[GGA-PBEsol] tetragonal AlMn in P4/mmm, tetragonal, +1.2% (001) biaxial strain (remark: not the ground state): (001) out-of-plane strain = -1.517 %
[r2SCAN+rVV10] Ni5SnP in P4/mmm: volume = 12.0 Å3/atom
[GGA-PBEsol] orthorhombic Ti5Ir6Al in Immm, orthorhombic (remark: without LO-TO splitting): ω_max(Γ) = 353 cm-1
[r²SCAN] Mn5Co6In in Cmmm (remark: doubtful: it includes the strain energy of another functional's geometry): ΔEf = -0.07 eV atom⁻¹
[HSE06] hexagonal CaF2 in P6_3/mmc, hexagonal: volume = 12.5 Å3/atom [lab value: CaF2 (Fm-3m): volume = 13.59 Å³/atom (298 K, diffraction)]
[PET-OMat-S (machine-learned potential)] tetragonal LaNiRuGe2 in P4/nmm, tetragonal: elastic tensor component C44 = 54.25 GPa, ν_VRH = 0.318, isotropic aggregate VP = 4.682 km/s, transverse acoustic velocity vT in polycrystalline form = 2.419 km/s, θD from the mean sound velocity = 307.3 K
[r²SCAN] rhombohedral Y2ScGaO6 in R-3, rhombohedral (remark: doubtful): mh* (harmonic average over directions) = 1.564 m_0
[GGA-PBEsol] monoclinic P2WO6 in C2/m, monoclinic: calculated smallest valence-to-conduction band gap at the same k-point = 1.684 eV